Calculated properties

[DFT (PBEsol)] Li6PAs in P-6m2, +1.5% biaxial strain in the (10-10) plane: effective mass of electrons = 0.30 m0
[optB86b-vdW] hexagonal Cd2ZnO3 in P-6m2, No. 187: volume per atom = 14 A^3/atom
[SevenNet-0 (machine-learned potential)] tetragonal RuPdNiSi6 in I4mm, No. 107 (remark: without LO-TO splitting): highest-frequency Γ mode without LO–TO splitting = 330 cm-1
[DFT (PBE)] NiCu in Cmmm: a-axis length = 2.614 Å, cell length b = 4.163 Å, cell length c = 4.179 Å, ρ_calc = 8.929 g/cc, mean nearest-neighbour distance = 2.458 Å
[DFT (PBEsol)] orthorhombic InGaAlP3 in Imm2, No. 44, +1% biaxial strain in the (001) plane: static dielectric constant ε0 = 13
[DFT (PBEsol)] trigonal CdZnS2 in P3m1, No. 156: ρ_calc = 4.581 g/cc, mean nearest-neighbour distance = 2.373 Å, a-axis length = 3.937 Å, cell length c = 6.532 Å, mean bond length between the S site and its 4 nearest neighbours = 2.427 Å
[DFT (PBE)] hcp Au: ρ_calc = 17.92 g/cc, mean nearest-neighbour distance = 2.928 Å, a-axis length = 2.928 Å, cell length c = 4.916 Å, minimum nearest-neighbour distance for Au = 2.928 Å; vs experiment: a = 2.9, c = 4.88 Å (diffraction); Au (fc cubic, Fm-3m): density 19.3 g/cm³ (293 K)
[DFT (PBEsol)] Fe6PtCo in P4/mmm, +3% biaxial strain in the (110) plane: average DOS within approximately ±0.2 eV of the Fermi level = 0.680 states/eV per atom, spin polarization P close to the Fermi level = -45.73 %, largest local magnetic moment (spin contribution) = 2.700 μB, mean biaxial stress (tension positive) = 7.359 GPa
[PET-OMat-S (machine-learned potential)] orthorhombic NbMoO5 in Amm2, No. 38, +2.4% biaxial strain in the (001) plane, other dimensions held: strain energy Es = 21.76 meV per atom, mean biaxial stress (tension positive) = 9.721 GPa
[DFT (PBEsol)] rhombohedral MgZn4O5 in R3m, No. 160, at 20 GPa: a-axis length = 3.113 Å, cell length c = 37.88 Å, ρ_calc = 5.733 g/cc, mean nearest-neighbour distance = 1.900 Å, min. Mg–1NN distance = 1.887 Å, first-shell Mg bond distance (max.) = 1.895 Å
[PBE+D3(BJ)] orthorhombic BaPbSn2O6 in Pmm2, No. 25: volume per atom = 14 A^3/atom
[SevenNet-0 (machine-learned potential)] rhombohedral Li7HfO6 in R3, No. 146 (remark: without LO-TO splitting): highest-frequency Γ mode without LO–TO splitting = 640 cm-1
[PBE+D3(BJ)] cubic MgAgZn2 in Fm-3m, No. 225, at 8 GPa: volume per atom = 15 A^3/atom
[DFT (PBE)] tetragonal In2SbP in P-4m2, No. 115: wavenumber of the lowest-lying optical phonon at the Brillouin zone centre (negative if imaginary) = 48.83 cm-1
[MACE-MPA-0 (machine-learned potential)] tetragonal KLaNb2O6 in P4/mmm, No. 123, +0.5% biaxial strain in the (100) plane: volume per atom = 14 A^3/atom
[DFT (PBE)] trigonal PbSnBi2 in P3m1, No. 156 (remark: doubtful): mean Fermi velocity ⟨vF⟩ = 5.746 10⁵ m/s
[DFT (PBEsol)] monoclinic InAl2As3 in Cm, No. 8, on the lattice of InAl2P3: hole effective mass (harmonic mean over directions) = 0.277 m0
[DFT (PBEsol)] monoclinic HgMg3S4 in Pm, No. 6, at 4.5 GPa: effective mass of electrons = 0.23 m0
[DFT-LDA] rhombohedral Si5Ge3Sn2 in R3m, No. 160, +2.4% uniaxial strain along [0001]: volume per atom = 23 A^3/atom
[rev-vdW-DF2] trigonal Ge2As2Te5 in P-3m1, No. 164, +1.5% uniaxial strain along [11-20], other dimensions held (remark: doubtful: the k-points may have missed a band edge, or a crossing of bands): computed bandgap = 0.3 eV
[r2SCAN+D4] In2SeS in P-6m2: volume per atom = 28 A^3/atom
[DFT (PBEsol)] monoclinic MoV3O8 in C2/m, No. 12 (remark: doubtful: two programs disagree under PBEsol): largest local magnetic moment (spin contribution) = 0.910 μB
[DFT (PBEsol)] rhombohedral BiTiAl2O6 in R3, No. 146: net spin moment = 0.1 μ_B/atom
[rev-vdW-DF2] monoclinic Mg3GeO4 in Cm, No. 8: volume per atom = 11 A^3/atom